Calculated properties

## KMnTe2 in I-4m2, (100) surface plane, 4.3 Å film
TM results
WF: 4.54 eV

## RuNi3Al4 in P4/mmm, Fe_Ni defect (next to 8 Al and 6 Ni), 1 in 12
HISS results
average DOS within approximately ±0.4 eV of the Fermi level: 0.229 states/eV per atom
electron spin polarization in an energy window around E_F: -2.07 %
total spin moment m_s of the cell: 0.193 μ_B
maximum spin magnetic moment on a single atom: 1.849 μ_B

## Hf4Nb2C3N3 in P2/m, neutral Hf vacancy (site 1 of 2), 24-atom cell
DFT-r2SCAN results
average DOS within approximately ±0.4 eV of the Fermi level: 0.261 states/eV per atom

## EuAgSeF in P4/nmm, (100) surface plane, 10.2 Å film
DFT-HSE06 results
E_vac − E_VBM: 3.72 eV

## ZnInGaSnN4 in Pm
WC results
theoretical bandgap: 0.00 eV

## Pt5Pd2Zn in C2/m, V_Pt^0 defect (next to 4 Pd, 6 Pt and 2 Zn), 32-atom cell
DFT-r2SCAN results
average displacement of first-nearest-neighbor atoms away from the defect site: -0.047 Å
maximum host-atom displacement: 0.097 Å

## ZrAuAl2 in P4/mmm, Al_Au^0 defect, 32-atom cell
rVV10 results
average DOS within approximately ±0.4 eV of the Fermi level: 0.375 states/eV per atom

## ordered Sn0.5Ge0.5S0.5Se0.5 in P21/m
HSE06@PBE results
theoretical bandgap: 1.26 eV

## Mg3Pt12Ge in P4/mmm, C_i^0 defect, 32-atom cell, from the pure elements
TM results
remark: doubtful: it includes the strain energy of another functional's geometry
ΔE_f: 1.53 eV

## KNi2Sb2P2 in Immm, (100) surface, 15.7 Å film
MACE-MPA-0 (machine-learned potential) results
surface energy: 0.57 J/m²

## ordered Mg0.25Zn0.75S0.875Se0.125 in Pm, As_S defect (site 1 of 7), 1 in 14
DFT-PBEsol results
remark: doubtful
theoretical largest eigenvalue gap in the neighborhood of the Fermi level: 1.112 eV

## Ba2Cu2Cd2S5 in C2/m, (100) surface plane, 6.6 Å film
DFT-HSE06 results
theoretical bandgap: 2.07 eV
observed: bulk Ba2Cu2Cd2S5 (C2/m): band gap 2.21 eV (UV-vis diffuse reflectance)

## Fe4Co3 in R-3m, (0001) surface, 11.3 Å film
HSEsol results
theoretical bandgap: 0.00 eV

## MgPd2Cu in C2/m, Zn_Cu defect, 1 in 8
DFT-r2SCAN results
ΔE_sub: -0.80 eV

## Rh8Pt3 in C2/m, Fe_Rh defect (site 1 of 4), 1 in 24
DFT-PBEsol results
average DOS within approximately ±0.4 eV of the Fermi level: 1.431 states/eV per atom
electron spin polarization in an energy window around E_F: 2.14 %
total spin moment m_s of the cell: 3.494 μ_B
maximum spin magnetic moment on a single atom: 3.025 μ_B

## Sc4Cu2ZnAl in R-3m, neutral Zn-on-Cu antisite, 32-atom cell
DFT-r2SCAN results
average displacement of first-nearest-neighbor atoms away from the defect site: 0.008 Å
maximum host-atom displacement: 0.150 Å

## ZnV2O6 in Amm2
OFR2 results
electron band mass: 1.62 m_0

## SrCo4Ge6 in I-42m, (001) surface plane, 12.8 Å film
DFT-r2SCAN results
surface energy: 1.12 J/m²

## Au12Ge in Im-3, (001) surface plane, 11.5 Å film
DFT-r2SCAN results
theoretical bandgap: 0.00 eV

## cadmium metastannate in P21/m
DFT (LDA) results
theoretical minimum vertical band gap: 0.848 eV
observed: CdSnO3 (Pnma): band gap 3.0 eV (powder)

## TiPt2Ga in Pmmn, Ti_Pt^0 defect, 32-atom cell
optPBE-vdW results
average DOS within approximately ±0.4 eV of the Fermi level: 0.642 states/eV per atom

## SnSi3CGe3 in Pmm2, V_Ge^0 defect (next to 2 Si and 2 Sn), 32-atom cell
DFT-r2SCAN results
average displacement of first-nearest-neighbor atoms away from the defect site: -0.455 Å
maximum host-atom displacement: 1.760 Å

## Hf3IrAu2Al3 in P-62m
PET-OMAD-S (machine-learned potential) results
lowest optical phonon frequency at Γ (imaginary shown as negative): 95.26 cm^-1

## CoNi in P-6m2, (11-20) surface plane, 6.1 Å film
DFT-PBEsol results
average DOS within approximately ±0.2 eV of the Fermi level: 1.375 states/eV per atom
electron spin polarization in an energy window around E_F: -78.97 %
maximum spin magnetic moment on a single atom: 1.951 μ_B

## ScRh2NiB in P4/mmm, Rh_Sc^0 defect, 30-atom cell
DFT-r2SCAN results
average displacement of first-nearest-neighbor atoms away from the defect site: -0.024 Å
maximum host-atom displacement: 0.037 Å

## Sr2SbBr in I41/amd, (001) surface plane, 10.0 Å film
HISS+SOC results
CBM depth below vacuum: 2.35 eV

## Ti2Mo2CN3 in P3m1, Nb_Ti defect (next to 3 C and 3 N), 1 in 8
DFT-PBEsol results
ΔE_sub: 0.98 eV

## TiAuZn2 in Fm-3m, Au_Zn^0 defect, 32-atom cell, from the pure elements
DFT-r2SCAN results
ΔE_f: -0.32 eV

## Sc5AsSe4 in Immm, (100) surface plane, 5.7 Å film
rev-vdW-DF2 results
remark: doubtful: it includes the strain energy of another functional's geometry
surface energy: 1.13 J/m²

## ordered Mg0.5Zn0.5SnAs2 in I-4, Ga_Mg defect, 1 in 5
DFT-r2SCAN results
a-axis lattice constant: 5.957 Å
unit-cell parameter c: 11.93 Å
average nearest-neighbor distance at the 4-coordinate dopant site: 2.498 Å
volume change per atom: -0.015 %

## AgC6F5 in Cmcm, B substituting for C (site 1 of 4), 8.33% B
DFT (LDA) results
remark: doubtful
total spin moment m_s of the cell: 0.439 μ_B
maximum spin magnetic moment on a single atom: 0.082 μ_B

## Ru4Pt3 in I4/mmm
DFT-HSE06 results
average DOS within approximately ±0.2 eV of the Fermi level: 0.626 states/eV per atom